First-principles data

GGA-PBE run on Ba2TiSnO6 (P4/mmm) finished: single-crystal elastic constant C33 = 267.7 GPa, single-crystal elastic constant C44 = 101.0 GPa, polycrystalline Poisson's ratio ν (Hill average) = 0.234, aggregate compressional wave velocity V_P = 6.523 km s⁻¹, isotropic aggregate V_S = 3.844 km s⁻¹, θ_D from the mean sound velocity = 528.7 K
PET-MAD-S 1.6 (machine-learned potential) run on Pb5C4Ge (R3m, #160) finished: Voigt–Reuss–Hill shear modulus = 30.47 GPa, polycrystalline Young's modulus (Hill) = 79.45 GPa, single-crystal elastic constant C11 = 116.5 GPa, single-crystal elastic constant C12 = 42.29 GPa, single-crystal elastic constant C13 = 42.35 GPa, single-crystal elastic constant C33 = 120.9 GPa
GGA-PBEsol run on Li4TaCo3O8 (R-3m), -3% uniaxial strain along [0001] finished: atomic volume = 9 Å³/atom
rSCAN run on RhLaSi3 (I4mm, #107) finished: density of states N(E) averaged over approximately E_F ± 0.2 eV = 0.336 states/eV per atom
PBE+U run on triple perovskite barium nickel niobate finished: largest atomic spin magnetic moment = 1.800 μ_B [lab value: ordered moment 1.81 μB (for Ni, 2 K, neutron powder diffraction)]
LDA run on CaO2 (I4/mmm) finished: calculated bandgap = 2.7 eV
MACE-MPA-0 (machine-learned potential) run on AuVO2 (R-3m) finished: single-crystal elastic constant C44 = 5.66 GPa, polycrystalline Poisson's ratio ν (Hill average) = 0.427
HSE run on Cd2SeTe (P3m1, #156), +1.5% biaxial strain in the (0001) plane finished: calculated bandgap = 1.1 eV
GGA-PBEsol run on Ru6Ge2Si (P-6, #174), -1% biaxial strain in the (0001) plane finished: density of states N(E) averaged over approximately E_F ± 0.2 eV = 0.800 states/eV per atom, strain energy E_s = 3.879 meV/atom, half-trace of the in-plane stress tensor (compression negative) = -4.455 GPa
r²SCAN run on HfSnO4 (Cmmm, #65) finished: lowest zone-center optical phonon frequency (negative if imaginary) = 122.9 cm^-1
GGA-PBEsol run on AlSc3N4 (P21/m, #11), -3.6% biaxial strain in the (001) plane finished: strain energy E_s = 47.97 meV/atom, half-trace of the in-plane stress tensor (compression negative) = -21.28 GPa
SCAN run on HgGeSe2 (Pmn21, #31), +2.4% biaxial strain in the (001) plane (remark: doubtful: it relaxed to a cell whose proportions differ from the given one's by over 8%) finished: calculated E_g (direct) = 0.709 eV